## h-BN
rev-vdW-DF2 results
average volume per atom: 9.0 Å^3/atom
observed: volume = 9.04 Å³/atom (diffraction)

## rutile SnO2 (space group P42/mnm), +3% uniaxial strain along [001], other dimensions held
DFT-LDA results
remark: without LO-TO splitting
highest optical phonon frequency at Γ: 713 1/cm
observed: unstrained SnO2 (rutile, P42/mnm): highest zone-centre phonon = 782 cm⁻¹ (single crystal, B2g)

## SnTiSe3Te (space group P21/m)
rev-vdW-DF2 results
average volume per atom: 25.6 Å^3/atom

## Ta3Nb3Br16 (space group Cm), +0.5% biaxial strain in the (001) plane
PBE+D3(BJ) results
average volume per atom: 25.4 Å^3/atom

## ZnLa2O4 (space group I4/mmm), +2.25% shear strain between [110] and [001]
DFT (PBEsol) results
remark: doubtful
hole effective mass (harmonic mean over directions): 0.673 m0

## portlandite (CaH2O2), +3% biaxial strain in the (0001) plane
GW (G0W0 from PBE) results
theoretical E_gap: 6.57 eV

## CaPd2As2 (space group I4/mmm), +2% biaxial strain in the (001) plane
DFT (PBE) results
minimum optical phonon frequency ω_min at the Γ point (imaginary modes negative): -27.18 1/cm

## Co2AgPd (space group P-6m2), +1.6% uniaxial strain along [1-100]
DFT (PBEsol) results
density of states within about 0.4 eV of the Fermi energy: 1.166 states/eV per atom
degree of spin polarisation around EF: -74.36 %
maximum local spin moment: 1.924 μ_B

## MnRuCo2Pt2Ni2 (space group P4/mmm), -3.6% biaxial strain in the (001) plane, other dimensions held
SevenNet-0 (machine-learned potential) results
remark: doubtful: it relaxed to a cell whose proportions differ from the given one's by over 8%
strain-induced change in total energy: 42.45 meV per atom
mean in-plane stress σ∥ (positive = tensile): -16.85 GPa

## TiSi2O6 (space group C222), -1% biaxial strain in the (001) plane
PET-OMAD-S (machine-learned potential) results
strain-induced change in total energy: 1.010 meV per atom
mean in-plane stress σ∥ (positive = tensile): -1.025 GPa

## Mg6CuO7 (space group R-3m)
DFT (PBEsol) results
maximum local spin moment: 0.624 μ_B

## Ba2BiNbO6 (space group P4/mmm), at 6 GPa
DFT (PBE) results
change in cell volume: -4.465 %

## NiAl (space group C2/m), -1% biaxial strain in the (010) plane
LDA (VWN) results
theoretical E_gap: 0.00 eV
observed: unstrained NiAl (CsCl structure, Pm-3m): band gap = 0 eV (metallic, no gap)

## Cd2ZnS2Se (space group Imm2)
DFT (PBEsol) results
average electron effective mass: 0.10 m0

## WS2 (space group P63/mmc), -1% biaxial strain in the (0001) plane
DFT-LDA results
strain-induced change in total energy: 3.649 meV per atom
mean in-plane stress σ∥ (positive = tensile): -3.292 GPa

## ScBiFe2O6 (space group R3), +4.5% biaxial strain in the (0001) plane, other dimensions held
DFT (PBEsol) results
remark: doubtful: the run may have ended in a false, metastable or unconverged electronic or spin state
density of states within about 0.2 eV of the Fermi energy: 0.349 states/eV per atom
degree of spin polarisation around EF: -18.66 %
maximum local spin moment: 3.884 μ_B
strain-induced change in total energy: 49.25 meV per atom
mean in-plane stress σ∥ (positive = tensile): 7.255 GPa

## GeSi7C8 (space group R3m), -3% uniaxial strain along [0001], other dimensions held
DFT (PBE) results
average electron effective mass: 0.42 m0

## NbRu (space group R-3m)
DFT (PBE) results
density of states within about 0.2 eV of the Fermi energy: 1.310 states/eV per atom
mean magnitude of the group velocity on the Fermi surface: 4.076 10⁵ m/s
energy relative to the CsCl-type phase: 226.7 meV per atom

## Pb2HgH6 (space group I4/mmm)
LAK results
density of states within about 0.2 eV of the Fermi energy: 0.138 states/eV per atom

## Nb4P2O (space group P-6m2), at 8 GPa
DFT (PBEsol) results
theoretical E_gap: 0.00 eV

## TaNb2N3 (space group Immm)
DFT (PBEsol) results
density of states within about 0.2 eV of the Fermi energy: 0.448 states/eV per atom

## Si3GeAs4SeO (space group P1)
mBJ results
theoretical E_gap: 0.83 eV

## Fe3Pd (space group C2/m)
MACE-MPA-0 (machine-learned potential) results
enthalpy of formation: 0.07 eV/atom

## Ge6O (space group P-31m)
PET-OMat-S (machine-learned potential) results
average volume per atom: 17.9 Å^3/atom